DFT results

Measurements on HgTe (F-43m) find a volume of 33.85 Å³/atom (diffraction). r2SCAN gives zinc blende mercury telluride (remark: doubtful) a mean atomic volume of 36 Å^3/atom. PBEsol gives GaPt2W in Fm-3m, no. 225 (remark: without LO-TO splitting) a top zone-centre optical mode of 150 cm^-1. PW91 predicts that WMoN2 in P-3m1 (-1% biaxial strain in the (0001) plane) has an electronic DOS in a window of about ±0.2 eV centered on the Fermi energy of 0.452 states/eV per atom and a mean Fermi speed of 7.234 10⁵ m/s. r2SCAN predicts that HfNbN2 in C2 has a formation energy of -1.6 eV/atom. r2SCAN gives NiPtSi2 in Pmc2_1, no. 26 (uniaxial [010] strain of +3.6%, laterally clamped) an average nearest-neighbour interatomic distance of 2.343 Å, a smallest first-neighbour distance of silicon of 2.321 Å and a largest Si–ligand distance in the first coordination shell of 2.772 Å. In the lab, FeCl2 (lawrencite, R-3m) shows a density of 3.16 g/cm³ (specific gravity). rev-vdW-DF2 predicts that ferrous chloride in C2/m, no. 12 (remark: not the ground state) has a density of 3.398 g/cm³, an average nearest-neighbour interatomic distance of 2.450 Å, a length of lattice vector a of 6.217 Å, a unit cell dimension b of 3.448 Å, a c lattice constant of 6.142 Å and a β (conventional cell) of 109.8 deg. As measured, unstrained LiNbO3 (R3c) has an electronic permittivity of 4.5 (single crystal, at 1060 nm, square of refractive index at 1.06 um) and a refractive index of 2.272 (single crystal, at 700 nm). r2SCAN+D3(BJ) predicts that ferroelectric lithium niobate (-1% [1-100] uniaxial strain) has a mean electronic dielectric constant ε∞ of 4.905 and an isotropically averaged refractive index n(λ → ∞) of 2.215. MACE-MPA-0 (machine-learned potential) predicts that In6Sn in C2/m (-1.5% biaxial strain in the (001) plane) (remark: doubtful: it relaxed to a cell whose proportions differ from the given one's by over 8%) has a mean atomic volume of 27 Å^3/atom. PBEsol gives YSc2InN4 in R-3m (-1.2% uniaxial strain along [0001]) a length of lattice vector a of 3.287 Å, a c lattice constant of 31.33 Å, a density of 5.941 g/cm³, an average nearest-neighbour interatomic distance of 2.279 Å, a smallest first-neighbour distance of yttrium of 2.367 Å and a largest Y–ligand distance in the first coordination shell of 2.367 Å. PBEsol predicts that IrLi in P-6m2, no. 187 has an electronic DOS in a window of about ±0.2 eV centered on the Fermi energy of 0.635 states/eV per atom. In the lab, CsMn2P2 (I4/mmm) shows an ordered moment of 2.94 μB (for Mn, at 3.5 K, by neutron diffraction, on a powder). r2SCAN gives CsMn2P2 in I4/mmm (spins ferromagnetic) an electronic DOS in a window of about ±0.4 eV centered on the Fermi energy of 0.516 states/eV per atom, a spin polarization near the Fermi level of -41.80 % and a highest spin magnetic moment among all atomic sites of 2.031 μ_B. rSCAN predicts that Ga3Y in Pm-3m, no. 221 has an electronic DOS in a window of about ±0.2 eV centered on the Fermi energy of 0.416 states/eV per atom. PET-OMAD-S (machine-learned potential) predicts that GaInSe3 in P6_3/mmc, no. 194 has a mean atomic volume of 25 Å^3/atom. PET-OMAD-S (machine-learned potential) predicts that GaN4ScY2 in R-3m, no. 166 has a Voigt–Reuss–Hill shear modulus of 71.71 GPa, a VRH Young's modulus of 189.9 GPa, an elastic tensor component C11 of 312.3 GPa, an elastic tensor component C12 of 136.5 GPa, an elastic tensor component C13 of 94.75 GPa and an elastic tensor component C33 of 345.2 GPa. PBEsol gives Al4P3Sb in Cm, no. 8 (+2.4% [010]/[001] shear strain) a theoretical smallest direct gap of 0.626 eV. LDA gives HfWCSn in R3m an electronic DOS in a window of about ±0.2 eV centered on the Fermi energy of 0.501 states/eV per atom and a mean Fermi speed of 4.828 10⁵ m/s.